Simulation summary

DFT-r2SCAN run on hexagonal Ti3Co2Ga3 (P-62m, No. 189) finished: calculated energy gap = 0.00 eV
vdW-DF run on AsSBr (P-1) (remark: doubtful: the cells may differ in a second way, such as a distortion that only some of them made, so their differences needn't come from the stated change) finished: calculated energy gap = 1.24 eV; vs lab value: AsSBr (phase not stated): optical gap = 2.67 eV (absorption edge)
GW (G0W0@HSE06) run on monoclinic Ag2Al2S3Te (C2, No. 5), +1.6% strain along the [001] axis, no transverse cell relaxation finished: calculated energy gap = 3.00 eV
GAM run on CsTl2TaSe4 (I-42m) finished: calculated energy gap = 2.33 eV
MS1 run on tetragonal CrPt9Cu2 (P4/mmm, No. 123) finished: calculated energy gap = 0.00 eV
HSE06+D3(BJ) run on monoclinic Sn4Se5S3 (Pm, No. 6) finished: calculated energy gap = 1.27 eV
r2SCAN-L run on triclinic Mg4ZrTiO8 (P-1, No. 2) finished: calculated energy gap = 3.06 eV
DFT-HSE06 run on Hf2Ti4NiSb (Pm), +1.6% biaxial strain in the (100) plane, other dimensions held finished: calculated energy gap = 0.00 eV
DFT-HSE06 run on orthorhombic Hf7AlC2N2 (Pmm2, No. 25), +3% biaxial strain in (001), no Poisson relaxation finished: calculated energy gap = 0.00 eV
DFT (LDA) run on monoclinic C10H10O2S2 (C2/c, No. 15), +1.5% biaxial strain in (010), no Poisson relaxation finished: calculated energy gap = 3.62 eV
MS0 run on InGaS3 (P61) finished: calculated energy gap = 2.77 eV; vs lab value: band gap = 2.73 eV (imaging spectroscopic ellipsometry)
EV93 run on GdNiSb2 (P4/nmm) finished: calculated energy gap = 0.00 eV